{"compound": "Ba2ZrTiO6", "space_group": "Fm-3m", "method": "WC", "theoretical energy band gap [eV]": 2.37, "experiment": "Ba2ZrTiO6 (alloy, Pm-3m): band gap 3.3 eV (diffuse reflectance)"}
{"compound": "BaSr3H6N2Se12", "space_group": "P-6", "method": "r²SCAN", "ρ_calc [g/cc]": 4.217, "average nearest-neighbor distance [Å]": 1.897, "a-axis length [Å]": 8.417, "c-axis lattice parameter [Å]": 8.869, "average bond length from Ba to its 15 closest atoms [Å]": 3.526, "average bond length from Sr to its 15 closest atoms [Å]": 3.460}
{"compound": "hexagonal NiSb", "method": "vdW-DF-cx", "density of states within about 0.4 eV of the Fermi energy [states/eV per atom]": 0.536}
{"compound": "Ga5PAs4", "space_group": "R3m", "system": "(11-20) surface, thickness t = 4.0 Å", "method": "HSE06+D3(BJ)", "theoretical energy band gap [eV]": 2.29, "experiment": "bulk GaP0.2As0.8 (alloy, F-43m): band gap 1.65 eV (300 K, direct, electroreflectance)"}
{"compound": "W2SSeTe2", "space_group": "P3m1", "system": "neutral tungsten vacancy (V_W) (next to 3 S and 3 Te), supercell size: 24 atoms", "method": "optB88-vdW", "theoretical energy of the lowest unoccupied state relative to the highest occupied state [eV]": 0.000}
{"compound": "SnS2", "space_group": "I-42d", "system": "(1 1 0) surface, thickness t = 9.5 Å", "method": "r²SCAN+D3(BJ)", "remark": "doubtful: it includes the strain energy of another functional's geometry", "surface energy γ [J m-2]": 0.76}
{"compound": "In3Al3Sb2PAs3", "space_group": "P31m", "method": "SevenNet-0 (machine-learned potential)", "atomic volume [Å^3/atom]": 28.0}
{"compound": "spinel Si3N4", "system": "substitutional bismuth impurity at the silicon site (Bi_Si) (6-fold site), on 1 of 12 sublattice sites", "method": "PBE", "theoretical widest gap in the density of states around EF [eV]": 0.462, "theoretical energy of the lowest unoccupied state relative to the highest occupied state [eV]": 0.000, "experiment": "undoped Si3N4 (Fd-3m): band gap 5.05 eV"}